Formula, Space group, Case, Method, Remark, Result, experimental value
Cs2K3ClI4, Immm, -, optB86b-vdW, doubtful: it includes the strain energy of another functional's geometry, ΔH_mix relative to Cs₅ClI₄ (Immm) and K₅ClI₄ (Immm) 15.10 meV/atom, -
Fe5 Ni1, "P4/mmm, No. 123", uniaxial strain ε = -3% along [001], PET-OMat-S (machine-learned potential), not the ground state, total energy per atom referenced to zero strain -0.727 meV/atom; uniaxial tensile stress (negative in compression) 2.632 GPa, -
Hg1 In1 P1 Se1, "R3m, No. 160", -, r2SCAN, doubtful: the gap is so narrow that the bands may be inverted, average electron effective mass 0.03 mₑ, -
Au1 Cu1 F6, "R3̄, No. 148", -, PET-MAD-S 1.6 (machine-learned potential), without LO-TO splitting, top zone-centre optical mode 543 1/cm, -
MgAg2SnS4, P-42m, -1% biaxial strain in the (001) plane, r2SCAN, -, mean atomic volume 24 Å³/atom, -
A15 V3Ir, Pm-3n, -, BEEF-vdW, -, calculated band-gap energy 0.0 eV, "band gap = 0 eV (A15, a metal, no gap)"
Ca3 S2 Se1, "Immm, No. 71", -, GW (G₀W₀@HSE06), -, calculated band-gap energy 4.1 eV, -
rhombohedral KNbO₃, -, -, PBEsol, -, mean atomic volume 13 Å³/atom, KNbO3 (P4mm): volume = 12.98 Å³/atom (diffraction)
Ba4 Cu1 Pt2 Sb4 Zn1, "Imm2, No. 44", uniaxial strain ε = -3% along [001], HSE06, -, calculated band-gap energy 0.0 eV, -
Si1 Ta1, "I4₁md, No. 109", -, PBEsol+SOC, doubtful: it includes the strain energy of another functional's geometry, ΔE_f -0.2 eV/atom, -
Hf1 Mn1 Pd1 Ti1, "P4mm, No. 99", -, MS-PBEl, -, mean atomic volume 15 Å³/atom, -
2H-WTe₂, -, uniaxial strain ε = +0.8% along [0001], r2SCAN, -, calculated band-gap energy 1.0 eV, "WTe2 (1T', 6-layer polytype): band gap = 0.06 eV (quantum spin Hall monolayer on bilayer graphene/6H-SiC, ARPES)"
Ga1 Zn1, "R3̄m, No. 166", -, LDA, -, calculated band-gap energy 0.0 eV, -
Al8 Cu3 Hg1, "Pm3̄m, No. 221", -, HSE06, -, B_0 92 GPa, -
NdNiSi3, I4mm, -, PBEsol, -, total magnetic moment per atom 0.6 μB per atom, -
Fe1 Mo1 Ti1, "Imma, No. 74", -, PBEsol, -, B_0 219 GPa, -
B1 Ir1 Ni2 Zn1, "P4/mmm, No. 123", -, HSEsol, -, N(E) within ~0.2 eV of E_F 0.118 states/eV per atom, -
Hf2 O1 Zr2, "P3̄m1, No. 164", -, SevenNet-l3i5 (machine-learned potential), -, mean atomic volume 18 Å³/atom, -
Au1 B1 Nb1, "P6̄2m, No. 189", -, MACE-MPA-0 (machine-learned potential), -, B_0 243 GPa, -
Br2 Cl1 In2 K1, "I4/mmm, No. 139", -, HSE06, without LO-TO splitting, top zone-centre optical mode 130 1/cm, -
Cd2 Hg1 S1 Se2, "P3m1, No. 156", -, PBEsol+D3, -, mean atomic volume 27 Å³/atom, -
Pt2CuZn, P4/mmm, -, OFR2, -, ΔE_f -0.4 eV/atom, -
Al2 Si1 Zr1, "Cmcm, No. 63", -, PET-MAD-S 1.6 (machine-learned potential), -, ΔE_f -0.4 eV/atom, -
Ag1 O6 Sb3, "P2/m, No. 10", -, HSE06, -, calculated E_g (direct) 2.125 eV; hole effective mass m_h* harmonically averaged over directions 0.843 mₑ, -
Nb3 Pd8 Ti1, "Immm, No. 71", -, r²SCAN+SOC, -, N(E) within ~0.4 eV of E_F 0.525 states/eV per atom, -
As2 Ga3 In3 P4, "P3m1, No. 156", -, PET-MAD-S 1.6+D3(BJ) (machine-learned potential), -, ΔE_f -0.4 eV/atom, -
In2Ga2STe2Se, Pm, -, r²SCAN+D3(BJ), -, avg. distance from Se to its 3 NNs 2.575 Å; avg. distance from Te to its 3 NNs 2.732 Å, -
K2Li2SnSe4, C2/m, -, PBEsol, -, Debye temperature from elastic wave velocities 239.2 K, -
C3 In2 N6, "C2/m, No. 12", -, PBEsol, doubtful, hole effective mass m_h* harmonically averaged over directions 2.626 mₑ, -
WC-type MoP, -, under biaxial strain of +1% in the (112̄0) plane, HSE06, without LO-TO splitting, top zone-centre optical mode 415 1/cm, "unstrained MoP (P-6m2): highest zone-centre phonon = 409 cm⁻¹ (single crystal, Raman at room temperature)"
Br2 Cl2 Cs2 Pt1, "Pmm2, No. 25", -, TPSS, doubtful, hole effective mass m_h* harmonically averaged over directions 5.002 mₑ, -
InGaAsBi, P3m1, -, HSE12s, -, shear modulus (VRH average) 27.86 GPa; modulus of elasticity (Hill average) 70.61 GPa; stiffness matrix element C11 91.54 GPa; stiffness matrix element C12 35.44 GPa; stiffness matrix element C13 22.97 GPa; stiffness matrix element C33 109.5 GPa, -